When Mg3Hg2SeTe4 in R3m is calculated with r²SCAN, the E_f is -0.7 eV/atom.
We ran r²SCAN on CaBi2Ta2O9 in I4/mmm, tetragonal and found that its mass density is 8.584 g/cm³, its ⟨dNN⟩ is 2.099 Å, its a is 3.890 Å, its unit cell dimension c is 24.64 Å and its avg. NN distance at the Ca site (12 neighbors) is 2.701 Å.
We ran DD-PBE0 on CaMgPH in R-3m, rhombohedral (+1% (0001) biaxial strain) and found that its calculated VBM–CBM gap is 2.1 eV.
When anticotunnite Li2O (+3% biaxial (100) strain at constant perpendicular cell length) is calculated with GGA-PBEsol, the hole conductivity effective mass (directional harmonic mean) is 1.519 m_e, the strain energy Es is 5.886 meV per atom and the avg. in-plane stress (+ = tension) is 4.498 GPa.
When RbAgSiCl6 in P312 (at 1 GPa) is calculated with DD-r2SCANH, the calculated smallest valence-to-conduction band gap at the same k-point is 6.166 eV and the median optical transition energy E_med is 13.27 eV.
We ran r²SCAN on orthorhombic MnAl6 (under +2.4% shear between [001] and [100]) and found that its ⟨dNN⟩ is 2.474 Å, its minimum distance from Mn to its nearest neighbors is 2.414 Å and its maximum first-shell bond length around manganese is 2.612 Å.
We ran r²SCAN on La2WO6 in Pmn21, orthorhombic (-1.5% (001) biaxial strain) and found that its volume per atom is 15 Å^3/atom. Experiment gives unstrained La2WO6 (Pmn21) a volume of 15.04 Å³/atom (298 K, diffraction).
When Gd3Sn7 in Cmmm, orthorhombic is calculated with GGA-PBEsol, the net spin moment is 2.1 μ_B/atom.
We ran r²SCAN on Ir2Co3PtAl2 in Pmmm (+1% biaxial strain in the (001) plane) and found that its volume per atom is 13 Å^3/atom.
When Hg5ZnS2Te4 in Cm, monoclinic (at the lattice parameters of Cd5ZnS2Te4) is calculated with r²SCAN, the ⟨dNN⟩ is 2.608 Å and the avg. NN distance at the Hg site (4 neighbors) is 2.742 Å.
When Ca2Si3O8 in C2/m (+1% biaxial strain in the (001) plane) is calculated with r²SCAN, the median optical transition energy E_med is 13.06 eV, the strain energy Es is 1.347 meV per atom and the avg. in-plane stress (+ = tension) is 2.338 GPa.
When Ga2AlB2P5 in R3m, rhombohedral (R3m chemical order, 43% hetero-pairs) is calculated with r²SCAN, the a is 3.604 Å, the unit cell dimension c is 44.82 Å, the mass density is 3.389 g/cm³ and the ⟨dNN⟩ is 2.128 Å.